First-principles data

According to HSE06, intermetallic NbMo (space group Fd-3m) has a calculated E$_{gap}$ of 0.00 eV. According to DD-r2SCANH, beta-Si$_{3}$N$_{4}$ (+1% [0001] uniaxial strain) has a calculated minimum vertical band gap of 7.058 eV. Measurements on unstrained Si3N4 (Fd-3m) find a band gap of 5.05 eV. According to HSE06, intermetallic MoNi$_{2}$Ru (space group P4/mmm) has a θ$_{D}$^el of 461.3 K. At the HSE03 level, the magnesium cobalt nickel oxide Mg$_{4}$CoNiO$_{6}$ (space group C2/m) shows a m$_{e}$* of 4.63 m0. According to PET-OMAD-S+D3(BJ) (machine-learned potential), rock-salt BaTe (space group Fm-3m) (at 1 GPa) has a directionally averaged lattice thermal conductivity κ$_{L}$ at 300 K of 10.81 W/m-K and a mean phonon thermal conductivity κ$_{ph}$ at 300 K, excluding phonon-isotope scattering of 11.04 W/m-K. At the r²SCAN level, the strontium aluminum fluoride SrAlF$_{6}$ (space group Fm-3m) (keeping the CaAlF$_{6}$ lattice) shows a DOS within ~0.2 eV of E$_{F}$ of 1.493 states/eV per atom. According to r²SCAN, the platinum telluride PtTe$_{2}$ (space group P-3m1) has a volume of 26.1 Å³ per atom. In experiments on it, the volume is 24.43 Å³/atom (diffraction). According to r2SCAN+SOC, Ti4AgSiN2 (space group P-6m2) has a heat of formation of -1.17 eV per atom. At the HSE06 level, Ba$_{4}$SSe$_{3}$ (space group P4/mmm) shows a calculated E$_{gap}$ of 2.86 eV. At the r²SCAN level, the thallium selenide Tl$_{2}$Se$_{5}$ (space group I4/m) shows a compression modulus of 20 GPa. At the r²SCAN level, scheelite VLuO$_{4}$ (at 5 GPa) (remark: without LO-TO splitting) shows a highest phonon wavenumber at q = 0 (without LO–TO splitting) of 859 cm⁻¹. When VLuO4 (I41/a) at ambient pressure is measured, the highest zone-centre phonon is 830 cm⁻¹ (Raman). At the GGA-PBEsol level, the sodium barium antimonide Na$_{4}$BaSb$_{2}$ (space group R-3m) shows a m$_{e}$* of 0.10 m0.